Relaxed structures from a DFT study of As on Si's site in Si3N4 (P63/m); As relaxed off the site, like an interstitial beside a vacancy

They can include metastable forms, forms that only their symmetry keeps from distorting, and reference structures, such as a clean host or a free molecule. Many lattices were held, and may come from another functional.

A supercell with the defect (1 As, 48 N and 35 Si atoms, charge -3), relaxed in r2SCAN:
84
Lattice="3.8027 -6.5864 5.8111 -7.6053 0 5.8111 -3.8027 -6.5864 -5.8111" pbc="T T T"
N -2.792 -8.756 -2.176
N -6.24 -6.411 -2.179
N -2.431 -4.589 -2.176
N -1.061 -11.121 -0.765
Si -3.598 -9.242 -0.711
N -5.19 -8.549 -0.728
N -8.781 -6.834 -0.739
N -1.465 -6.77 -0.728
Si -6.218 -5.423 -0.749
Si -1.612 -5.058 -0.731
N -4.792 -4.44 -0.688
N -1.383 -1.946 -0.718
As 0.085 -12.329 0.273
N -7.576 -8.8 0.746
N -2.83 -8.713 0.723
N 0.01 -8.656 0.733
Si -5.995 -8.095 0.744
Si -1.343 -7.778 0.733
Si -8.928 -7.737 0.729
N -6.187 -6.374 0.735
N -2.411 -4.587 0.739
Si -4.01 -3.924 0.731
N -3.819 -2.206 0.747
Si -2.244 -1.494 0.727
N -3.867 -10.979 2.142
Si -2.436 -11.967 2.197
Si -5.424 -11.649 2.174
Si -3.566 -9.284 2.181
N -5.171 -8.545 2.194
N -8.981 -6.79 2.194
N -1.47 -6.777 2.191
Si -6.216 -5.434 2.188
Si 1.391 -5.423 2.179
Si -1.589 -5.072 2.181
Si -9.173 -5.038 2.2
N -7.568 -4.372 2.225
N -4.805 -4.433 2.19
N 0 -4.376 2.177
Si -7.399 -2.651 2.193
Si 0.213 -2.659 2.175
N -1.375 -1.954 2.167
N -1.241 -10.879 2.349
N -6.21 -11.149 3.603
Si -0.265 -10.499 3.581
N -7.618 -8.785 3.641
N -2.82 -8.718 3.647
Si 1.557 -8.107 3.622
Si -1.394 -7.746 3.623
N -6.198 -6.38 3.646
N 1.31 -6.392 3.612
N -2.433 -4.616 3.633
Si -4.01 -3.921 3.63
N -3.789 -2.226 3.596
Si -2.217 -1.513 3.629
Si -5.144 -1.162 3.635
Si -7.823 -10.51 3.694
N -0.016 -8.776 3.692
Si -6.017 -8.122 3.659
Si -8.984 -7.734 3.655
N -6.573 -2.156 3.651
N -3.789 -10.978 5.039
Si -5.417 -11.703 5.078
Si -3.61 -9.268 5.084
N -5.167 -8.534 5.1
N -1.439 -6.792 5.087
Si -6.223 -5.42 5.098
Si 1.295 -5.425 5.073
Si -1.62 -5.074 5.084
N -7.612 -4.374 5.095
N -4.828 -4.382 5.078
N -0.054 -4.364 5.064
Si -7.398 -2.652 5.093
N -2.786 -8.768 6.543
Si -6.077 -8.115 6.546
Si -1.389 -7.741 6.539
N 1.23 -6.381 6.533
N -6.104 -6.329 6.54
N -2.467 -4.65 6.525
N -6.552 -2.173 6.539
N -6.056 -11.155 6.558
Si -4.027 -3.917 6.554
N -5.158 -8.519 8.008
N -1.442 -6.798 7.996
N -4.825 -4.387 8.01

A supercell with the defect (1 As, 120 N and 89 Si atoms, charge -3), relaxed in r2SCAN:
210
Lattice="0 -13.1728 0 -11.408 -6.5864 0 0 0 -14.5277" pbc="T T T"
As -11.32 -18.91 -14.258
N -9.86 -17.733 -13.778
N -6.582 -15.376 -13.806
N -11.39 -15.249 -13.817
Si -9.873 -14.706 -13.801
Si -5.198 -14.339 -13.802
N -2.583 -12.967 -13.8
N -9.902 -12.915 -13.8
N -6.278 -11.247 -13.81
Si -7.831 -10.501 -13.802
N -10.356 -8.757 -13.807
N -7.573 -8.803 -13.781
N -2.824 -8.721 -13.802
Si -5.989 -8.108 -13.789
Si -1.335 -7.785 -13.796
Si -8.925 -7.74 -13.809
N -6.171 -6.383 -13.793
N -2.417 -4.595 -13.8
Si -4.01 -3.925 -13.804
N -3.819 -2.21 -13.803
Si -2.245 -1.49 -13.798
Si -10.02 -12.006 -12.358
Si -5.437 -11.671 -12.353
N -3.888 -10.985 -12.352
Si -11.201 -9.24 -12.361
N -1.384 -1.951 -12.355
Si -9.173 -18.214 -12.333
Si -7.401 -15.84 -12.347
N -8.955 -15.111 -12.34
N -5.263 -13.397 -12.345
Si -2.451 -11.97 -12.325
N -8.635 -10.96 -12.334
Si -3.555 -9.294 -12.348
N -5.169 -8.567 -12.337
N -8.974 -6.793 -12.343
N -1.454 -6.775 -12.335
Si -6.21 -5.434 -12.344
Si -1.591 -5.071 -12.348
N -7.567 -4.385 -12.304
N -4.798 -4.431 -12.344
N -0.002 -4.373 -12.346
N -1.258 -10.879 -12.172
Si -0.262 -10.49 -10.955
N -10.044 -17.787 -10.889
N -6.58 -15.359 -10.883
Si -9.829 -14.693 -10.913
Si -5.19 -14.333 -10.895
N -9.996 -12.953 -10.897
N -2.477 -12.996 -10.875
N -6.26 -11.22 -10.885
Si -7.823 -10.486 -10.889
N -7.602 -8.776 -10.87
N -10.395 -8.748 -10.896
N -2.82 -8.71 -10.874
Si -6.002 -8.112 -10.898
Si -8.983 -7.734 -10.899
Si -1.383 -7.74 -10.906
N -6.182 -6.385 -10.886
N -2.419 -4.597 -10.884
Si -4.01 -3.919 -10.895
N -3.814 -2.209 -10.892
Si -2.229 -1.512 -10.898
N -0.001 -8.763 -10.843
Si -9.218 -18.232 -9.452
Si -2.398 -12.002 -9.465
Si -7.403 -15.849 -9.446
N -8.976 -15.129 -9.441
N -5.226 -13.379 -9.439
Si -10.031 -12.016 -9.449
Si -5.389 -11.651 -9.45
N -8.635 -10.986 -9.434
N -3.802 -10.971 -9.438
N -0.998 -11.001 -9.403
Si -11.204 -9.253 -9.449
Si -3.592 -9.253 -9.445
N -5.189 -8.568 -9.43
N -9.015 -6.79 -9.438
N -1.41 -6.784 -9.432
Si -6.231 -5.432 -9.443
Si -1.59 -5.067 -9.442
N -7.611 -4.394 -9.427
N -4.82 -4.418 -9.437
N -0.001 -4.383 -9.434
N -1.38 -1.968 -9.443
N -10.023 -17.782 -7.98
N -11.406 -15.365 -7.963
N -6.586 -15.354 -7.988
N -3.804 -15.366 -7.988
Si -9.817 -14.692 -7.994
Si -5.189 -14.328 -7.994
N -10 -12.963 -7.99
N -2.398 -12.96 -7.99
N -6.232 -11.205 -7.99
Si -7.817 -10.499 -7.99
Si -0.207 -10.5 -7.983
N -10.395 -8.755 -7.99
N -7.61 -8.783 -7.979
N -2.788 -8.751 -7.983
Si -6.017 -8.109 -7.989
Si -8.989 -7.738 -7.993
Si -1.378 -7.741 -7.991
N -6.193 -6.383 -7.987
N -2.426 -4.612 -7.984
Si -4.011 -3.91 -7.991
Si -2.214 -1.504 -7.995
Si -9.192 -18.238 -6.541
Si -7.396 -15.848 -6.538
N -8.975 -15.134 -6.536
N -5.217 -13.379 -6.539
Si -10.03 -12.019 -6.538
Si -2.412 -12.013 -6.542
Si -5.391 -11.653 -6.541
N -8.626 -11 -6.538
N -3.801 -10.976 -6.538
N -1.012 -10.997 -6.523
Si -11.202 -9.256 -6.537
Si -3.588 -9.26 -6.536
N -5.178 -8.562 -6.537
N -9.01 -6.792 -6.539
N -1.41 -6.791 -6.531
Si -6.22 -5.433 -6.538
Si -1.591 -5.069 -6.535
N -7.598 -4.393 -6.539
N -4.815 -4.413 -6.536
N 0 -4.387 -6.536
N -1.377 -1.965 -6.538
N -10.025 -17.789 -5.095
N -11.405 -15.371 -5.083
N -6.586 -15.351 -5.089
Si -9.816 -14.693 -5.077
Si -5.188 -14.331 -5.087
N -10.009 -12.966 -5.087
N -2.399 -12.966 -5.091
N -6.233 -11.208 -5.089
Si -7.817 -10.502 -5.087
Si -0.207 -10.506 -5.067
N -10.392 -8.754 -5.085
N -7.605 -8.785 -5.096
N -2.783 -8.761 -5.083
Si -6.01 -8.112 -5.084
Si -8.983 -7.737 -5.084
Si -1.377 -7.743 -5.075
N -6.185 -6.387 -5.091
N -2.422 -4.613 -5.084
Si -4.007 -3.912 -5.082
N -3.801 -2.195 -5.088
Si -2.211 -1.511 -5.083
N -7.587 -4.392 -3.667
Si -9.186 -18.225 -3.636
Si -7.398 -15.847 -3.629
N -8.974 -15.125 -3.631
N -5.225 -13.386 -3.64
Si -10.035 -12.024 -3.625
Si -2.419 -12.022 -3.626
Si -5.393 -11.662 -3.635
N -8.631 -11.004 -3.644
N -3.807 -10.982 -3.647
N -1.015 -11.012 -3.631
Si -3.585 -9.269 -3.626
Si -11.196 -9.249 -3.623
N -5.17 -8.565 -3.64
N -8.996 -6.789 -3.639
N -1.415 -6.792 -3.628
Si -6.214 -5.434 -3.635
Si -1.59 -5.068 -3.624
N -4.81 -4.418 -3.638
N 0.001 -4.382 -3.636
N -1.376 -1.96 -3.629
N -9.988 -17.726 -2.224
N -6.582 -15.363 -2.187
Si -9.828 -14.709 -2.152
Si -5.194 -14.338 -2.181
N -10.011 -12.967 -2.177
N -2.502 -12.992 -2.199
N -6.248 -11.231 -2.193
Si -7.816 -10.506 -2.193
N -7.581 -8.808 -2.233
N -2.786 -8.773 -2.178
N -0.013 -8.794 -2.199
N -10.38 -8.737 -2.179
Si -6.003 -8.11 -2.183
Si -8.94 -7.749 -2.184
Si -1.381 -7.746 -2.155
N -6.161 -6.389 -2.198
N -2.42 -4.595 -2.185
Si -4.015 -3.924 -2.173
N -3.816 -2.211 -2.181
Si -2.233 -1.518 -2.176
Si -0.209 -10.525 -2.129
N -1.055 -11.134 -0.781
N -8.759 -6.836 -0.752
N -7.597 -4.404 -0.779
Si -9.235 -18.298 -0.732
Si -7.412 -15.87 -0.729
N -8.953 -15.112 -0.728
N -5.244 -13.391 -0.733
Si -10.022 -12.01 -0.717
Si -2.508 -12.012 -0.731
Si -5.427 -11.667 -0.727
N -8.634 -10.963 -0.747
N -3.862 -10.958 -0.749
Si -3.592 -9.25 -0.708
Si -11.196 -9.239 -0.722
N -5.187 -8.556 -0.732
N -1.465 -6.776 -0.736
Si -6.243 -5.442 -0.731
Si -1.592 -5.07 -0.724
N -4.812 -4.438 -0.727
N -0.001 -4.373 -0.734
N -1.385 -1.951 -0.721

A supercell with the defect (1 As, 48 N and 35 Si atoms, charge -3), relaxed in HSE06:
84
Lattice="3.7991 -6.5802 5.8041 -7.5982 0 5.8041 -3.7991 -6.5802 -5.8041" pbc="T T T"
N -2.787 -8.75 -2.176
N -6.231 -6.41 -2.181
N -2.432 -4.587 -2.179
N -1.055 -11.126 -0.765
Si -6.209 -5.423 -0.753
Si -3.592 -9.236 -0.713
N -5.184 -8.546 -0.73
N -8.772 -6.828 -0.744
N -1.462 -6.764 -0.731
Si -1.611 -5.053 -0.735
N -4.786 -4.44 -0.689
N -1.38 -1.947 -0.721
As 0.08 -12.327 0.278
N -7.569 -8.794 0.741
N -2.826 -8.705 0.719
N 0.012 -8.646 0.729
Si -5.988 -8.094 0.74
Si -1.34 -7.77 0.729
Si -8.919 -7.73 0.724
N -6.18 -6.373 0.73
N -2.408 -4.584 0.735
Si -4.006 -3.923 0.728
N -3.813 -2.207 0.744
Si -2.239 -1.498 0.723
N -3.866 -10.974 2.136
Si -2.436 -11.961 2.191
Si -5.421 -11.642 2.169
Si -3.555 -9.282 2.176
N -5.163 -8.544 2.188
N -8.972 -6.787 2.188
N -1.467 -6.771 2.185
Si -6.212 -5.434 2.182
Si 1.389 -5.422 2.173
Si -1.586 -5.068 2.175
Si -9.165 -5.037 2.192
N -7.562 -4.371 2.217
N -4.801 -4.433 2.184
N 0.001 -4.374 2.171
Si -7.389 -2.653 2.186
Si 0.217 -2.66 2.17
N -1.371 -1.958 2.162
N -1.255 -10.86 2.35
N -6.206 -11.149 3.6
Si -0.268 -10.49 3.576
N -7.609 -8.783 3.635
N -2.817 -8.707 3.64
Si 1.557 -8.104 3.614
Si -8.972 -7.73 3.648
Si -1.39 -7.739 3.615
N -6.193 -6.38 3.638
N 1.306 -6.392 3.603
N -2.431 -4.613 3.625
Si -4.008 -3.921 3.623
N -6.564 -2.157 3.642
N -3.785 -2.227 3.588
Si -2.214 -1.518 3.621
Si -5.138 -1.163 3.626
Si -7.816 -10.508 3.69
N -0.016 -8.77 3.687
Si -6.01 -8.121 3.651
N -3.78 -10.969 5.029
Si -5.401 -11.693 5.067
Si -3.602 -9.261 5.074
N -5.16 -8.53 5.091
N -1.436 -6.786 5.078
Si -6.219 -5.419 5.087
Si 1.293 -5.427 5.063
Si -1.618 -5.07 5.076
N -7.605 -4.372 5.084
N -4.825 -4.381 5.069
N -0.052 -4.363 5.055
Si -7.388 -2.651 5.083
N -6.055 -11.161 6.541
N -2.78 -8.762 6.532
Si -6.068 -8.109 6.535
Si -1.383 -7.736 6.527
N 1.228 -6.381 6.522
N -6.096 -6.326 6.528
N -2.467 -4.648 6.515
Si -4.026 -3.915 6.543
N -6.544 -2.174 6.527
N -5.151 -8.515 7.995
N -1.441 -6.795 7.982
N -4.821 -4.387 7.999

A supercell with the defect (1 As, 48 N and 35 Si atoms, charge -3), relaxed in PBEsol:
84
Lattice="3.8129 -6.6042 5.8211 -7.6259 0 5.8211 -3.8129 -6.6042 -5.8211" pbc="T T T"
N -2.786 -8.781 -2.183
N -6.246 -6.439 -2.194
N -2.451 -4.598 -2.186
N -1.067 -11.162 -0.752
Si -6.239 -5.45 -0.758
Si -3.595 -9.271 -0.716
N -5.198 -8.586 -0.734
N -8.795 -6.84 -0.747
N -1.459 -6.783 -0.731
Si -1.621 -5.065 -0.737
N -4.813 -4.457 -0.696
N -1.377 -1.96 -0.724
As 0.071 -12.376 0.312
N -7.598 -8.825 0.743
N -2.831 -8.729 0.72
N 0.009 -8.708 0.732
Si -6.004 -8.134 0.744
Si -1.336 -7.798 0.73
Si -8.946 -7.748 0.725
N -6.203 -6.405 0.729
N -2.423 -4.594 0.736
Si -4.031 -3.937 0.729
N -3.826 -2.216 0.747
Si -2.243 -1.514 0.724
N -3.881 -11.02 2.138
Si -2.444 -12.009 2.193
Si -5.449 -11.676 2.176
Si -3.547 -9.326 2.183
N -5.172 -8.588 2.195
N -9.002 -6.8 2.194
N -1.464 -6.79 2.187
Si -6.24 -5.464 2.187
Si 1.387 -5.45 2.178
Si -1.595 -5.079 2.18
Si -9.202 -5.043 2.199
N -4.828 -4.451 2.19
N -7.588 -4.387 2.225
N 0.001 -4.39 2.176
Si -7.405 -2.663 2.192
Si 0.228 -2.672 2.176
N -1.37 -1.973 2.167
N -1.283 -10.863 2.342
N -6.239 -11.188 3.616
Si -0.28 -10.523 3.583
N -7.636 -8.817 3.643
Si 1.567 -8.142 3.624
Si -1.388 -7.757 3.626
N -6.219 -6.415 3.647
N 1.307 -6.423 3.614
N -2.446 -4.625 3.635
Si -4.033 -3.934 3.634
N -3.799 -2.235 3.598
Si -2.218 -1.533 3.63
Si -5.15 -1.159 3.636
Si -7.857 -10.546 3.707
N -0.014 -8.801 3.702
N -2.821 -8.73 3.654
Si -6.025 -8.163 3.659
Si -8.997 -7.751 3.658
N -6.579 -2.163 3.653
N -3.797 -11.01 5.041
Si -5.428 -11.727 5.088
Si -3.607 -9.296 5.09
N -5.174 -8.57 5.108
N -1.436 -6.801 5.093
Si 1.293 -5.453 5.077
Si -6.25 -5.449 5.101
Si -1.628 -5.079 5.091
N -7.634 -4.388 5.098
N -4.855 -4.398 5.084
N -0.053 -4.378 5.068
Si -7.405 -2.663 5.097
Si -1.381 -7.756 6.546
N -6.125 -6.363 6.547
N 1.234 -6.413 6.54
N -2.486 -4.659 6.534
N -6.56 -2.177 6.546
N -6.084 -11.171 6.564
N -2.78 -8.793 6.551
Si -6.092 -8.155 6.554
Si -4.053 -3.926 6.564
N -5.164 -8.552 8.017
N -1.445 -6.812 8.006
N -4.849 -4.404 8.026
